DFT results

BeHg₃SeTe₃ [Amm2], at 3 GPa
functional: B3PW91
calculated minimum direct energy gap: 1.004 eV
median of the energy distribution of optical transitions: 4.674 eV

magnesium metasilicate post-perovskite, uniaxial [100] strain of +2.4%, laterally clamped
functional: r²SCAN
calculated minimum direct energy gap: 5.606 eV
experiment: unstrained MgSiO3 (enstatite, Pbca): band gap = 8.8 eV (300 K, normal-incidence specular reflectance)

BaLi₄As₂ [R3̄m]
functional: HSE06
calculated minimum direct energy gap: 1.822 eV
harmonic mean of the directional hole effective masses: 0.400 m0

Zn₅In₂O₈ [I4̄m2]
functional: HSE06
calculated minimum direct energy gap: 1.768 eV
experiment: Zn5In2O8 (R-3m): optical gap = 3.12 eV (film, optical absorption)

Hf₂MoWO₁₀ [Pm], biaxially strained by +0.5% in the (001) plane
functional: HSE06@PBE
calculated minimum direct energy gap: 2.819 eV

SnGeS₃, sheet, biaxially strained in plane by +2%
functional: HSE06@PBE
calculated minimum direct energy gap: 2.831 eV

BeCu₂I₄ [I4̄2m]
functional: PBEsol
calculated minimum direct energy gap: 2.238 eV

LiNb₁₃O₃₃ [C2/m], shear strain of +1.5% between the [100] and [010] directions
functional: r²SCAN
remark: doubtful: the cells may differ in a second way, such as a distortion that only some of them made, so their differences needn't come from the stated change
calculated minimum direct energy gap: 2.681 eV

Mg2Ta2O7 [Fd-3m]
functional: HSE06
calculated minimum direct energy gap: 4.520 eV

MgHg3S4 [R3m], +1.5% biaxial strain in the (11-20) plane
functional: HSE06
calculated minimum direct energy gap: 0.859 eV

C₄H₉NO₄Se [Pc], at 3 GPa
functional: B3PW91
calculated minimum direct energy gap: 5.377 eV

C₈H₆O₄ [P1̄], at 4 GPa
functional: PBEsol0
calculated minimum direct energy gap: 4.199 eV

La₃AsOS₂ [C2/m]
functional: r²SCAN
calculated minimum direct energy gap: 0.593 eV

Ba₃RhC₃N₃ [P6₃/m]
functional: HSEsol
calculated minimum direct energy gap: 1.558 eV

ZrTiGe₂O₈ [I4̄], biaxially strained by +2.4% in the (001) plane
functional: DD-r2SCANH
calculated minimum direct energy gap: 4.535 eV

β-cristobalite silica [I4̄2d], biaxially strained by -2.4% in the (100) plane
functional: SCAN+rVV10
calculated minimum direct energy gap: 6.701 eV
experiment: unstrained SiO2 (P42/mnm): optical gap = 8.75 eV (single crystal, 290 K, optical absorption threshold)